At the HSE06@PBE level, orthorhombic zinc germanium nitride (#33) (under biaxial strain of -3% in the (001) plane) shows a calculated minimum direct band gap of 3.347 eV. As measured, unstrained ZnGeN2 (Pna21) has a band gap of 3.3 eV (approximate value). At the r2SCAN level, scacchite (manganese chloride) (#166) (remark: not the ground state) shows a magnetization M of 1.67 μ_B/atom. At the MEAM (force field) level, 2H-silver shows a volume of 16.9 Å^3/atom. Measurements on it find a volume of 17.81 Å³/atom (diffraction). At the PBEsol level, orthorhombic GeO8Si2Sn (#71) (remark: without LO-TO splitting) shows a maximum zone-center phonon frequency (no LO-TO splitting) of 878 1/cm. At the HSE06@PBE level, Ga7P4As3 (R3) (+1% biaxial strain in the (0001) plane, other dimensions held) shows a calculated minimum direct band gap of 1.885 eV. According to PBE, Cd4S3Se (R3m) (+1% biaxial strain in the (0001) plane) has a harmonic average of the effective mass of holes over crystal directions of 0.307 m0, an E(ε) − E(0) of 1.186 meV/atom and a mean in-plane stress σ∥ (positive = tensile) of 0.880 GPa. At the mBJ level, sillimanite (Al2O5Si) (under biaxial strain of +3% in the (100) plane) shows a calculated minimum direct band gap of 6.889 eV. Measurements on unstrained Al2O5Si (Pnma) find a band gap of 9.1 eV (single crystal, XPS valence edge plus core-level electron energy loss onset). At the PBEsol level, hexagonal Ge3Sn (#186) (under biaxial strain of -1% in the (0001) plane) shows a length of lattice vector a of 4.125 Å, a c lattice constant of 13.73 Å, a D_calc of 5.524 g/cc, a nearest-neighbor distance averaged over all atoms of 2.505 Å, a minimum distance from Sn to its nearest neighbors of 2.581 Å and a longest Sn–neighbour distance in the first coordination sphere of 2.637 Å. At the HSE06@PBE level, orthorhombic As2GeKNa (#46) shows a calculated VBM–CBM gap of 1.31 eV. At the PBE level, Zr7As4O8 (P-1) shows a ΔHf of -2.27 eV atom⁻¹. According to SevenNet-l3i5 (machine-learned potential), cubic CrHf3N4 (#221) (at the lattice parameters of Hf3TiN4) has a longitudinal wave speed cL in a polycrystal of 5.488 km s⁻¹, a vt (polycrystal) of 2.813 km s⁻¹ and a Debye temperature (elastic) of 418.6 K. According to PBE, monoclinic LaO7ScSi2 (#5) (under biaxial strain of -1% in the (001) plane) (remark: doubtful) has an electron effective mass of 2.36 m0.